Ag3SF2 (C2/m, monoclinic) | HSE06 | calculated energy band gap 0.00 eV
LaIrCu (P-6m2) | PBEsol | Debye temperature from elastic constants 184.0 K
KRb3Sr4BiAs3 (I4mm) | r²SCAN+SOC | volume per atom 41.5 Å^3/atom
CoPb2 (I4/mcm, tetragonal) | SCAN+rVV10 | volume per atom 20.1 Å^3/atom
Ga5As2Sb3 (R-3m), on the lattice of In5As2Sb3 | LDA | electronic density of states near the Fermi level (within about 0.2 eV) 0.598 states/eV per atom
Ti2Au (I4/mmm, tetragonal) | PBEsol | volume per atom 16.5 Å^3/atom
TiPt2Se5Te (Cm, monoclinic), 3 GPa | rVV10 (remark: without LO-TO splitting) | highest phonon wavenumber at q = 0 (without LO–TO splitting) 298 cm-1
Ag2Ga2TeSe3 (C2, monoclinic), in the Ag2Al2TeSe3 lattice | HSE06 | calculated energy band gap 1.35 eV
Ba2SrSi6 (R-3, rhombohedral) | PET-OMAD-S (machine-learned potential) | B_0 52 GPa
delafossite AgAlO2 (R-3m), -0.8% biaxial strain in the (0001) plane | HSE06 | calculated energy band gap 2.82 eV; vs experiment: unstrained AgAlO2 (R-3m): optical gap = 3.6 eV (powder, diffuse reflectance)
Mn5Ni (P-62m) | HSE06 | electronic density of states near the Fermi level (within about 0.2 eV) 0.825 states/eV per atom | elastic stiffness coefficient c11 358.4 GPa | elastic stiffness coefficient c12 359.2 GPa | elastic stiffness coefficient c13 221.8 GPa | elastic stiffness coefficient c33 545.9 GPa | elastic stiffness coefficient c44 101.4 GPa
MgAg2SnTe4 (I-42m) | r2SCAN | lowest zone-center optical phonon frequency (negative if imaginary) 31.81 cm-1 | isotropic average of the lattice thermal conductivity tensor at 300 K 1.351 W/m-K | phonon thermal conductivity perpendicular to the c-axis at 300 K 1.427 W/m-K | c-axis lattice thermal conductivity at 300 K 1.200 W/m-K | isotropic average of the lattice thermal conductivity tensor at 300 K in the absence of isotopic disorder 1.363 W/m-K
BeMgSe2 (I-42d) | LDA | orientationally averaged effective hole mass (harmonic average) 0.467 m_e
Bi5SbWO12 (P1, triclinic), under biaxial strain of +4.5% in the (010) plane | PBEsol | lowest zone-center optical phonon frequency (negative if imaginary) 47.80 cm-1 | average ε_∞ 6.467 | mean long-wavelength refractive index 2.543
Sr4As2ClBr (P2/m), +1% biaxial strain in the (100) plane | HISS | calculated E_g^dir 2.258 eV
Ga2TeS4 (C2/m, monoclinic) | HSE06+D3 | lowest zone-center optical phonon frequency (negative if imaginary) -44.26 cm-1